Calculated properties

At the r²SCAN level, the Ca-Mg-Bi compound CaMg₅Bi₃ in P3̄m1, no. 164 shows an average volume per atom of 28.8 Å3/atom.

According to r²SCAN, BaLa5Ir3 in P21/m has an average volume per atom of 35.4 Å3/atom.

At the r2SCAN+rVV10 level, BiGeNbSe₆ in P1̄, no. 2 shows an average volume per atom of 26.6 Å3/atom.

According to r²SCAN, Sr2Si in C2/m (no spin) has an average volume per atom of 36.5 Å3/atom. When Sr2Si (Pnma) is measured, the volume is 33.35 Å³/atom (diffraction).

At the r2SCAN+rVV10 level, TiO₂(CO₂) in P1̄, no. 2 shows an average volume per atom of 13.3 Å3/atom.

According to r²SCAN, Pt2Au2IrO5 in P42/mmc has an average volume per atom of 13.4 Å3/atom.

According to r2SCAN+U, cubic double perovskite Sr₂NiIrO₆ has an average volume per atom of 12.2 Å3/atom.

According to r2SCAN+rVV10, the magnesium titanium telluride MgTiTe in P3m1, no. 156 has an average volume per atom of 28.3 Å3/atom.

According to r²SCAN, the Ca-Sn compound Ca₃Sn in Pm3̄m, no. 221 has an average volume per atom of 31.2 Å3/atom.

According to r2SCAN+rVV10, the lithium mercury osmium oxide LiHg₆Os₇O₂₄ in P1̄, no. 2 has an average volume per atom of 11.9 Å3/atom.

At the r²SCAN level, the Nb-Tc compound Nb₂Tc in I4/mmm, no. 139 shows an average volume per atom of 16.7 Å3/atom.

At the r²SCAN level, Ca3SiSe5 in P-1 shows an average volume per atom of 28.4 Å3/atom.

According to r2SCAN+rVV10, Mg5Se3 in P3 has an average volume per atom of 21.3 Å3/atom.

At the r²SCAN level, the iron aluminum carbide Fe₃AlC in R3̄m, no. 166 shows an average volume per atom of 11.1 Å3/atom.

At the r2SCAN+rVV10 level, the bismuth scandium selenide BiScSe₃ in Pnma, no. 62 shows an average volume per atom of 26.5 Å3/atom.

According to r²SCAN, C15 TaV₂ has an average volume per atom of 14.9 Å3/atom. Experiment gives it a volume of 15.29 Å³/atom (diffraction).

At the r²SCAN level, the sodium beryllium oxide Na₂BeO₂ in P2₁/c, no. 14 shows an average volume per atom of 11.6 Å3/atom. Experimentally, Na2BeO2 (P21) has a volume of 11.89 Å³/atom (diffraction).

According to r²SCAN, PtTi4N3 in P63/mmc has an average volume per atom of 11.1 Å3/atom.

According to r²SCAN, the rhodium oxide Rh₂O₃ in Immm, no. 71 has an average volume per atom of 11.4 Å3/atom.

According to r²SCAN, the beryllium titanium oxide Be₂TiO₄ in C2/c, no. 15 has an average volume per atom of 8.4 Å3/atom.

According to r2SCAN+rVV10, the bismuth gallium telluride Bi₃GaTe₆ in P3m1, no. 156 has an average volume per atom of 34.4 Å3/atom.

According to r²SCAN, the barium lanthanum gallium arsenide BaLa₂Ga₂As₄ in P1̄, no. 2 has an average volume per atom of 28.0 Å3/atom.

At the r²SCAN level, Mg₁₄AlCr₃O₆(CO₃)₁₄ in R3, no. 146 shows an average volume per atom of 9.4 Å3/atom.

At the r²SCAN level, Mn2CuGa in P4/mmm shows an average volume per atom of 13.8 Å3/atom.

According to r²SCAN, Ag2HfO3 in P63cm (no spin) has an average volume per atom of 15.2 Å3/atom.

At the r²SCAN level, La5Al12 in C2/m shows an average volume per atom of 25.1 Å3/atom.

According to r²SCAN, the tantalum beryllium carbide Ta₃Be₁₆C₁₀ in P4/mmm, no. 123 has an average volume per atom of 7.7 Å3/atom.

According to r²SCAN, the titanium ruthenium osmium antimonide Ti₇Ru₅Os₄Sb₄ in R3m, no. 160 has an average volume per atom of 16.2 Å3/atom.

According to r²SCAN, the La-Rh-Pt compound La₃Rh₂Pt in P6₃/mcm, no. 193 has an average volume per atom of 26.1 Å3/atom.

According to r²SCAN, the lanthanum aluminum germanide LaAlGe₃ in R3m, no. 160 has an average volume per atom of 24.1 Å3/atom.

At the r²SCAN level, InSbO₄ in Pbcn, no. 60 (non-spin-polarized) shows an average volume per atom of 12.1 Å3/atom.

According to r2SCAN+rVV10, CoSb₂Te₅ in P3, no. 143 has an average volume per atom of 29.8 Å3/atom.